| crystal | symmetry | system | functional | remark | result | experiment |
|---|---|---|---|---|---|---|
| cubic indium pyrosilicate (In2Si2O7) | Fd-3m, No. 227 | - | r²SCAN | - | bulk modulus 263 GPa | - |
| rhombohedral Co15Fe2Y2 | R-3m, No. 166 | - | r²SCAN | - | bulk modulus 158 GPa | - |
| BaCaSn | Pnma | - | HSE06 | - | calculated band gap 0.63 eV | - |
| (100)-oriented cubic Ba2CaMoO6 surface | Fm-3m, No. 225 | - | r²SCAN | - | surface energy 1.00 J/m² | - |
| (100)-oriented garnet Li3Nd3O12W2 surface | - | - | r²SCAN | - | surface energy 1.38 J/m² | - |
| tetragonal Bi3BrLa4 | I4/mmm, No. 139 | - | r2SCAN+rVV10 | - | bulk modulus 53 GPa | - |
| monoclinic NiPtY3 | P21/m, No. 11 | - | r²SCAN | - | volume 23.4 Å³ per atom | - |
| Sr2CoSi2O7 | P-421m | - | r2SCAN+U | - | density 4.01 g/cm³; energy above competing phases -17 meV/atom | - |
| triclinic lanthanum dimolybdate (La2Mo2O9) | P1, No. 1 | - | an optimally tuned hybrid with spin-orbit coupling | - | calculated band gap 4.71 eV | - |
| orthorhombic GaNTi3 | Cmcm, No. 63 | neutral missing N atom, N-rich | r²SCAN | - | formation energy 5.01 eV | - |
| (11-22)-oriented trigonal CoCuSb2 surface | P-3m1, No. 164 | - | r²SCAN | - | surface energy 0.91 J/m² | - |
| delta-hafnium(III) nitride | - | no spin | r²SCAN | - | volume 11.6 Å³ per atom | HfN (Fm-3m): volume = 11.53 Å³/atom (diffraction) |
| (001)-oriented D0a NbPt3 surface | - | - | PBEsol | - | surface energy 2.11 J/m² | - |
| monoclinic PbS3 | P21/m, No. 11 | Mg interstitial | the study of a defect (r2SCAN+rVV10, against HSE06's band edges) | - | defect's formation energy in mid-gap, under the growth that favours it 1.25 eV; interstitial's formation energy in mid-gap, from its element -2.16 eV | - |
| Sm2Pd2Cd | P4/mbm | - | r2SCAN+rVV10 | - | bulk modulus 88 GPa | - |
| monoclinic Ca2O8Sn3 | C2/m, No. 12 | - | HSE06 | or more | least vertical distance from the electrons' band to the next, near its edge, in HSE06 3 eV | - |